Computed values

crystal	symmetry	case	theory	remark	result	measured
orthorhombic Cu3SbS3	P2_12_12_1, orthorhombic	-	DFT (r2SCAN)	-	calculated energy band gap 1.22 eV	Cu3SbS3 (phase not stated): band gap = 1.83 eV (approximate value)
tetragonal MgCdSi2As4	I-4, tetragonal	Li_Cd	a hydrogen-like model (on r2SCAN's band mass)	a hydrogen-like estimate	acceptor ionization energy ΔEA from the valence band edge 0.03 eV; deepest defect level measured from the nearest band edge 0.03 eV	-
trigonal Mg2Ga2Se2S3	P-3m1, trigonal	-	r2SCAN+rVV10	-	formation energy -1.18 eV/atom	-
cubic Sr2OsH6	Fm-3m, cubic	-	an estimate of Ce³⁺'s light (PBEsol ΔSCF and a learned potential's force constants)	-	estimated Stokes shift of the Ce³⁺ emission 0.09 eV; estimated bandwidth of each component of the Ce³⁺ emission doublet at 300 K 125 meV	-
orthorhombic AgMg2GaS4	Pmn2_1, orthorhombic	(210) facet	DFT (r2SCAN)	on (210), next to Mg and S	kinetic barrier to dissociative adsorption of H2 gas with the r2SCAN meta-GGA 0.715 eV; r2SCAN E_act for H2_ads dissociation 0.89 eV; energy of the H2 dissociation transition state with the r2SCAN functional 0.71 eV; EFS(H2 dissociation, adjacent fragments, r²SCAN) 0.60 eV	-
triclinic Cu2ZnSiTe3S	P1, triclinic	-	hybrid DFT (HSE06)	-	V/N 24.6 Å3/atom	-
orthorhombic magnesium tetraboride	Pnma, orthorhombic	(210) facet	r2SCAN+rVV10	-	E_surf 2.02 J/m^2	-
tetragonal Ga4SnSb2Te	I-42m, tetragonal	-	r2SCAN+rVV10	-	lowest formation energy of an AB + BA antisite defect pair 0.14 eV	-
orthorhombic Na5YO4	Pmmn, orthorhombic	-	r2SCAN+rVV10	-	formation energy -1.98 eV/atom	-
tetragonal NaAg2SbO4	P4_122, tetragonal	-	DFT (r2SCAN)	-	mass per unit volume 6.50 g/cm^3; cohesive energy (E_coh) 3.74 eV/atom	-
monoclinic Sr4GeN4	C2/c, monoclinic	-	hybrid DFT (HSE06)	-	calculated min. direct gap 2.09 eV; calculated band gap with SOC 1.99 eV	-
rhombohedral Ba2BiSbO6	-	(10-14) facet	DFT (r2SCAN)	-	VBM depth below vacuum 5.48 eV	-